First-principles data

Compound & Symmetry & System & Theory & Result & experimental value \\
\hline
RbScInSe$_{3}$ & C2/m & - & DFT-HSE06 & calculated band gap 2.3 eV & - \\
CsNbSe$_{3}$ & Cmc2$_{1}$ & - & r²SCAN+rVV10 & calculated least direct gap 0.16 eV & - \\
Li5Ga2 & R-3m & compare: mixture & RPBE & volume in RPBE 16.51 Å³ per atom; formation energy in RPBE -0.247 eV per atom & - \\
Lu4Zn15 & Pmmm & - & DFT-r2SCAN & shear modulus 30.1 GPa; Young's modulus 81 GPa & - \\
Li$_{2}$BeTeBr$_{2}$ & R3m & - & AFQMC on cohesion (with the RPA's size correction) & cohesive energy by AFQMC 3.32 eV per atom; share of the cohesive energy that comes from correlation 28 % & - \\
(C$_{2}$H$_{8}$N)$_{2}$(Br$_{2}$)Br$_{2}$ & C2/m & - & r²SCAN+D4 & density 2.19 g/cm³; energy above competing phases 80 meV/atom & - \\
VMoO5 & P4/n & - & r²SCAN+U & largest atomic moment 0.69 μB; lead of parallel spins over the best other order -7 meV per magnetic atom & ordered moment 0.41 μB (for V, 2 K, neutron powder diffraction) \\
La$_{2}$Sb & I4/mmm & - & r²SCAN+rVV10 & largest atomic moment 0.20 μB; magnetisation 0.10 T; size of the spin polarisation at Fermi level 12 %; lead of parallel spins over the best other order 3 meV per magnetic atom & - \\